{"formula": "Li2In2S3Se", "sg": "#5", "xc": "PET-MAD-S 1.6 (machine-learned potential)", "formation energy from the elements [eV atom⁻¹]": -1.13}
{"formula": "YLuV2O8", "sg": "#82", "case": "at the lattice parameters of LuInV2O8", "xc": "DD-RSH-CAM", "calculated E_gap [eV]": 5.48}
{"formula": "ZrNi2P2", "sg": "#139", "case": "biaxially strained by -0.5% in the (100) plane", "xc": "MS-B86bl", "average volume per atom [Å³ per atom]": 12.8}
{"formula": "NaLaVO4", "sg": "#129", "case": "-1.5% axial strain in the [001] direction", "xc": "optB88-vdW", "remark": "not the ground state", "magnetic moment [Bohr magnetons per atom]": 0.12}
{"formula": "alpha-cristobalite SiO2", "sg": "P41212", "xc": "HSE06", "calculated smallest valence-to-conduction band gap at the same k-point [eV]": 7.337, "experimental value": "SiO2 (P42/mnm): optical gap = 8.75 eV (single crystal, 290 K, optical absorption threshold)"}
{"formula": "BaPt2As", "sg": "#122", "case": "-3% axial strain in the [110] direction", "xc": "PBEsol", "average volume per atom [Å³ per atom]": 26.9}
{"formula": "Mg2GeSiP4", "sg": "#82", "xc": "HSE06", "density [g/cm3]": 2.649, "mean distance to the closest neighbouring atom [angstrom]": 2.333, "unit cell dimension a [angstrom]": 5.740, "c [angstrom]": 10.39, "average distance from the Ge site to its 4 nearest neighbors [angstrom]": 2.331}
{"formula": "RuO2", "sg": "#136", "case": "(110) biaxial strain, ε∥ = +3%, ε⊥ = 0", "xc": "HSE06", "electronic DOS in a window of about ±0.2 eV centered on the Fermi energy [states/eV per atom]": 0.176, "elastic strain energy [meV/atom]": 41.81, "mean biaxial stress (tension positive) [GPa]": 20.27}
{"formula": "Al2Si2O7", "sg": "#12", "xc": "r²SCAN+D4", "formation energy from the elements [eV atom⁻¹]": -3.17, "experimental value": "Al2Si2O7 (metakaolinite): formation enthalpy = -792.7 kcal/mol (298 K)"}
{"formula": "Ca2Cd2SiGe", "sg": "Imma", "xc": "HSE06", "ΔH_mix relative to CaCdGe (P4/nmm) and CaCdSi (P4/nmm) [meV/atom]": 0.330}
{"formula": "La3YSe6", "sg": "#156", "xc": "MACE-MPA-0 (machine-learned potential)", "average volume per atom [Å³ per atom]": 29.7}
{"formula": "SrCa3Te2S2", "sg": "#65", "xc": "vdW-DF-cx", "formation energy from the elements [eV atom⁻¹]": -1.93}
{"formula": "PtAg3", "sg": "#221", "case": "+2% axial strain in the [001] direction", "xc": "EAM (force field)", "average volume per atom [Å³ per atom]": 16.0}
{"formula": "Sr2SnTe3Se", "sg": "#40", "xc": "PBEsol", "frequency of the lowest Γ-point optical mode (negative values denote imaginary frequencies) [1/cm]": 32.08}
{"formula": "ZnHgSn2P3Sb", "sg": "#1", "xc": "PET-OMAD-S (machine-learned potential)", "remark": "without LO-TO splitting", "ω_max(Γ) [1/cm]": 326}
{"formula": "BaAg2GeS2Te2", "sg": "#5", "xc": "HISS+SOC", "average volume per atom [Å³ per atom]": 28.5}
{"formula": "Zr2W2C3", "sg": "#166", "xc": "PET-OMat-S (machine-learned potential)", "average volume per atom [Å³ per atom]": 12.8}
{"formula": "Hf3CN2", "sg": "#139", "xc": "WC", "electronic DOS in a window of about ±0.2 eV centered on the Fermi energy [states/eV per atom]": 0.233}
{"formula": "Sc3In3Al2N8", "sg": "P2/m", "xc": "r2SCAN", "avg. distance from Al to its 6 NNs [angstrom]": 2.152}
{"formula": "LuAs2O4Cl", "sg": "#123", "case": "at the lattice parameters of LuSb2O4Cl", "xc": "HSE06", "calculated smallest valence-to-conduction band gap at the same k-point [eV]": 1.630}
{"formula": "Zr2VCr", "sg": "#166", "xc": "PBEsol", "second-order elastic constant C13 [GPa]": 88.17, "second-order elastic constant C33 [GPa]": 156.5, "second-order elastic constant C44 [GPa]": 41.14, "max. Γ phonon freq. (computed cell) [1/cm]": 212.9, "largest single-site spin moment (m_max) [Bohr magnetons]": 1.887, "Poisson's ratio from the Hill-averaged bulk and shear moduli": 0.353}
{"formula": "AgZnVO4", "sg": "#82", "case": "biaxially strained by +0.8% in the (100) plane", "xc": "LDA", "elastic strain energy [meV/atom]": 0.398, "mean biaxial stress (tension positive) [GPa]": 0.546}
{"formula": "CuAl3P2Se2", "sg": "#115", "case": "biaxially strained by +1% in the (001) plane", "xc": "PBEsol", "frequency of the lowest Γ-point optical mode (negative values denote imaginary frequencies) [1/cm]": 60.12}
{"formula": "W2Nb2CN3", "sg": "#38", "xc": "r2SCAN", "formation energy from the elements [eV atom⁻¹]": -0.80}
{"formula": "InTa3B8", "sg": "#191", "xc": "HISS+SOC", "average volume per atom [Å³ per atom]": 10.4}
{"formula": "Pb7Si", "sg": "#160", "xc": "PBEsol", "second-order elastic constant C33 [GPa]": 54.35, "second-order elastic constant C44 [GPa]": 9.61, "Poisson's ratio from the Hill-averaged bulk and shear moduli": 0.358, "isotropic aggregate VP [km/s]": 2.405, "aggregate shear-wave velocity VS [km/s]": 1.129, "Debye temperature from elastic wave velocities [K]": 112.4}
{"formula": "CuGeNO", "sg": "#26", "xc": "PBEsol", "B0 [GPa]": 75}
{"formula": "NbRh5", "sg": "Cmmm", "xc": "MS1", "remark": "doubtful: it includes the strain energy of another functional's geometry", "formation energy from the elements [eV atom⁻¹]": -0.38}
{"formula": "GaAlTe2Se", "sg": "Cmc21", "xc": "rVV10", "max. Γ phonon freq. (computed cell) [1/cm]": 273.5, "ΔH_mix relative to GaAlSe3 (Cmc21) and GaAlTe3 (Cmc21) [meV/atom]": 8.809}
{"formula": "CsRbCaH4", "sg": "#107", "case": "+3% shear, axes [100] and [001]", "xc": "PBE0", "calculated E_gap [eV]": 4.90}
{"formula": "HfNiTi2Si4", "sg": "#6", "xc": "r2SCAN", "average volume per atom [Å³ per atom]": 15.2}
{"formula": "Lu2TiO5", "sg": "C2/c", "xc": "SevenNet-l3i5 (machine-learned potential)", "average volume per atom [Å³ per atom]": 12.7}